Simulation summary

| Formula | Space group | Functional | Result | measured |
|---|---|---|---|---|
| beta-SrCN2 | R-3m | PBEsol | εs 7.9 | - |
| Rb2AgSbI6 | R-3, #148 | r2SCAN+rVV10 | average volume per atom 40.8 Å3/atom | - |
| rhombohedral LaOF | R-3m | PBEsol | formation enthalpy -3.88 eV/atom | formation enthalpy = -1211 kJ/mol (powder, 298 K, oxide melt drop solution calorimetry) |
| TlVO2F2 | P21, #4 | PBE0 | formation enthalpy -2.36 eV/atom | - |
| LiScAl2 | F-43m | the learned potential PET-MAD, at its own relaxed structure and not DFT's | equilibrium volume predicted by a machine-learned interatomic potential 16.94 Å3/atom; formation energy from a machine learning potential at its own optimized geometries -0.196 eV/atom; ML-potential decomposition energy (negative if stable, all structures relaxed with the same potential) 207 meV/atom | - |
| TlNbS2 | P63/mmc, #194 | r2SCAN | formation enthalpy -1.02 eV/atom | - |
| Na2HfSe3 | Fddd | r2SCAN+rVV10 | net magnetic moment μ 0.00 μB/atom | - |
| ZnHfN2 | P3m1, #156 | at 0 K, r2SCAN | maximum rij^S 3.21 pm/V; n³r^S in the optimum orientation 67.3 pm/V; max. n³r^S/ε (ε parallel to the field) 1.82 pm/V | - |
| Pd5InAs | P4/mmm | r2SCAN | average volume per atom 16.2 Å3/atom | - |
| Li3La3W2O12 | P1 | r2SCAN | crystallographic density Dx 6.75 g cm⁻³; E_hull (compound itself excluded from the hull) 47 meV/atom; cohesive energy Ec 6.27 eV/atom | - |
| CaIn2Te4 | R-3m, #166 | r2SCAN+rVV10 | electron effective mass 0.12 m_0 | - |
| NbCl4 | C2/m, #12 | the Bethe-Salpeter equation (on r2SCAN's bands) | S1 exciton binding energy (BSE) 1.406 eV; E(S1) − E(T1) 398.1 meV | - |